DFT results

* In2AuTi (P4/mmm, #123), -3.6% strain along [001], no Poisson relaxation: WC computed band-gap energy 0.00 eV
* Nd2W2O9 (P-1): MGGAC total magnetic moment per atom 0.46 μB per atom
* GaBr2I (P-1, #2), at p = 4 GPa: BEEF-vdW wavenumber of the lowest-lying optical phonon at the Brillouin zone centre (negative if imaginary) 36.18 cm-1
* Te (R-3): rSCAN computed band-gap energy 0.81 eV; vs measured: Te (P3221): band gap 0.33 eV
* AlScN2 (P-4m2, #115), (001) in-plane biaxial strain of -1%: DFT (PBEsol) computed band-gap energy 2.08 eV
* ZnPd5Hf (P4/mmm, #123): PET-OMat-S (machine-learned potential) wavenumber of the lowest-lying optical phonon at the Brillouin zone centre (negative if imaginary) 94.39 cm-1
* GaCuLaCa (F-43m, #216): vdW-DF-C09 (remark: without LO-TO splitting) ω_max(Γ) 184 cm-1
* isokite (MgCaPO4F): SevenNet-0+D3(BJ) (machine-learned potential) volume 11.5 Å³/atom
* Ta2HfO7 (Pa-3, #205): PET-OMAD-S+D3(BJ) (machine-learned potential) wavenumber of the lowest-lying optical phonon at the Brillouin zone centre (negative if imaginary) 38.51 cm-1
* Ca4Sc6O13 (I-43m): rigid-ion Morse (force field) volume 18.9 Å³/atom
* Ag3SO4F (P-43m): hybrid DFT (HSE06) volume 14.4 Å³/atom
* Ga7Sb5As2 (R3m): PET-MAD-S 1.6 (machine-learned potential) bulk modulus B0 53 GPa
* Mg4SeTe3 (I-42m): DFT (r2SCAN) wavenumber of the lowest-lying optical phonon at the Brillouin zone centre (negative if imaginary) 63.37 cm-1, orientationally averaged electronic relative permittivity εr,∞ 4.822, static refractive index n(0) averaged over directions 2.196, refractive index difference ne − no 0.004
* CaHN (I4mm, #107): r2SCAN+D3(BJ) volume 11.5 Å³/atom
* TlK2Cl3 (Immm, #71): SevenNet-0 (machine-learned potential) wavenumber of the lowest-lying optical phonon at the Brillouin zone centre (negative if imaginary) 30.39 cm-1
* IrMoSr (P4/nmm, #129): hybrid DFT (HSE06) computed band-gap energy 0.00 eV